Computed values

When MgB$_2$C$_2$ (space group #58) (at 10 GPa) is calculated with PBEsol, the lowest zone-center optical phonon frequency (negative if imaginary) is 163.0 cm-1, the κ$_l$,avg (300 K) is 59.03 W m⁻¹ K⁻¹ and the directionally averaged lattice thermal conductivity at 300 K without isotope scattering is 66.68 W m⁻¹ K⁻¹. When Ti$_3$NbW$_2$Al$_2$ (space group #107) is calculated with PBEsol, the bulk modulus B$_0$ is 162 GPa. When MgScCu4 (space group F-43m) is calculated with PBEsol, the D(E) averaged from about 0.2 eV below to about 0.2 eV above E$_F$ is 0.529 states/eV per atom, the Hill shear modulus is 58.00 GPa, the E$_{Hill}$ is 149.1 GPa, the c$_{11}$ is 174.9 GPa, the c$_{12}$ is 86.43 GPa and the c$_{44}$ is 69.52 GPa. We ran GLLB-SC on MgZnSe2 (space group P3m1) and found that its harmonic mean of the directional hole effective masses is 0.417 m0. We ran LDA on PtNiGeSi (space group #25) (at 7.5 GPa) and found that its D(E) averaged from about 0.2 eV below to about 0.2 eV above E$_F$ is 0.229 states/eV per atom and its average Fermi velocity is 6.557 10⁵ m/s. We ran r²SCAN on Ga3Al2N4P (space group R3m) (+1% biaxial strain in the (10-10) plane, other dimensions held) (remark: without LO-TO splitting) and found that its highest phonon wavenumber at q = 0 (without LO–TO splitting) is 736 cm-1. We ran r²SCAN on LaSc$_5$O$_9$ (space group #8) and found that its unit-cell edge length a is 13.79 Å, its cell length b is 3.262 Å, its unit-cell parameter c is 8.174 Å, its crystallographic density D$_x$ is 4.676 g/cm³, its avg. NN distance r$_{NN}$ is 2.097 Å and its angle β between the conventional lattice vectors a and c is 101.4 °. When BaHBrCl (space group #6) (at 1 GPa) is calculated with r2SCAN+SOC, the volume per atom is 26.3 Å^3/atom. We ran HSE06 on MgCl$_2$ (space group #122) and found that its computed energy band gap is 6.76 eV. In the lab, MgCl2 (R-3m) shows a band gap of 7.5 eV (estimated from Cl K X-ray emission and absorption spectra). When thortveitite-type In$_2$Si$_2$O$_7$ (+2% uniaxial strain along [001]) is calculated with HSE06, the lowest zone-center optical phonon frequency (negative if imaginary) is 110.5 cm-1. We ran MACE-MPA-0 (machine-learned potential) on CdZn$_2$STe$_2$ (space group #119) (+1.5% uniaxial strain along [001]) and found that its volume per atom is 28.6 Å^3/atom. We ran r²SCAN on K$_2$SrCd$_2$S$_4$ (space group #12) (on the lattice of K2SrZn2S4) and found that its computed energy band gap is 2.15 eV. We ran r²SCAN on CaIrGe$_2$ (space group #166) and found that its enthalpy of formation is -0.57 eV/atom. We ran r2SCAN+rVV10 on Mn$_2$AlGe (space group #107) (-1% uniaxial strain along [110]) and found that its average Fermi velocity is 2.150 10⁵ m/s, its E(ε) − E(0) is 1.097 meV atom⁻¹ and its σ (uniaxial, tension positive) is -2.671 GPa. When AgCu2SbTe4 (space group I-42m) (+1.5% biaxial strain in the (110) plane) is calculated with HSE06 (remark: doubtful), the computed energy band gap is 0.24 eV. When SrCu2GeSi (space group I4mm) is calculated with HSE06, the computed energy band gap is 0.00 eV. When SbNO (space group #9) is calculated with PET-OMat-S (machine-learned potential) (remark: without LO-TO splitting), the highest phonon wavenumber at q = 0 (without LO–TO splitting) is 813 cm-1. We ran PBEsol on BGa4P4Sb (space group R3m) and found that its enthalpy of formation is -0.09 eV/atom. When WCu$_2$Ni (space group #123) is calculated with PET-OMat-S (machine-learned potential), the lowest zone-center optical phonon frequency (negative if imaginary) is 91.31 cm-1. We ran PBEsol on CaSiSeO$_6$ (space group #149) (remark: doubtful) and found that its harmonic mean of the directional hole effective masses is 4.294 m0. When Ca$_2$InO$_3$F (space group #129) is calculated with SevenNet-0 (machine-learned potential) (remark: without LO-TO splitting), the highest phonon wavenumber at q = 0 (without LO–TO splitting) is 662 cm-1. When NbZn$_2$Mg (space group #123) is calculated with HSE06, the D(E) averaged from about 0.2 eV below to about 0.2 eV above E$_F$ is 0.364 states/eV per atom and the average Fermi velocity is 5.449 10⁵ m/s. When MgCdZnO$_3$ (space group #164) (-3% uniaxial strain along [0001], other dimensions held) is calculated with MACE-MPA-0 (machine-learned potential), the E(ε) − E(0) is 8.487 meV atom⁻¹ and the σ (uniaxial, tension positive) is -8.283 GPa. We ran BEEF-vdW on Fe$_3$Ga$_2$Al (space group #123) and found that its D(E) averaged from about 0.2 eV below to about 0.2 eV above E$_F$ is 1.159 states/eV per atom, its spin polarization near E$_F$ is -73.03 % and its largest atomic spin magnetic moment is 1.218 μ_B. When ordered Mo$_{0.75}$W$_{0.25}$N (space group #187) is calculated with HSE06, the enthalpy of formation is -0.21 eV/atom. We ran HSE06 on CaLaAgGa (space group #216) and found that its D(E) averaged from about 0.2 eV below to about 0.2 eV above E$_F$ is 0.515 states/eV per atom, its average Fermi velocity is 5.282 10⁵ m/s, its Hill shear modulus is 23.97 GPa, its E$_{Hill}$ is 61.60 GPa, its c$_{11}$ is 67.79 GPa and its c$_{12}$ is 37.75 GPa. When CsNa$_2$Sb (space group #225) is calculated with PBEsol, the lowest zone-center optical phonon frequency (negative if imaginary) is 62.33 cm-1 and the signed birefringence (n$_ε$ − n$_ω$) is 0.000. We ran PBEsol on TaCuZn2 (space group P4/mmm) and found that its volume per atom is 13.9 Å^3/atom. When zinc-blende CdSe is calculated with PBE0, the computed energy band gap is 2.12 eV. In the lab, it shows a band gap of 1.67 eV (zincblende). We ran r2SCAN+rVV10 on TiTa5 (space group C2/m) and found that its D(E) averaged from about 0.2 eV below to about 0.2 eV above E$_F$ is 1.412 states/eV per atom. When Mg2GeTe4 (space group I-42m) is calculated with MACE-MPA-0 (machine-learned potential), the bulk modulus B$_0$ is 22 GPa. When SrCo$_2$GeP (space group #107) is calculated with r²SCAN, the electrical resistivity at 300 K is 27.2 μΩ·cm.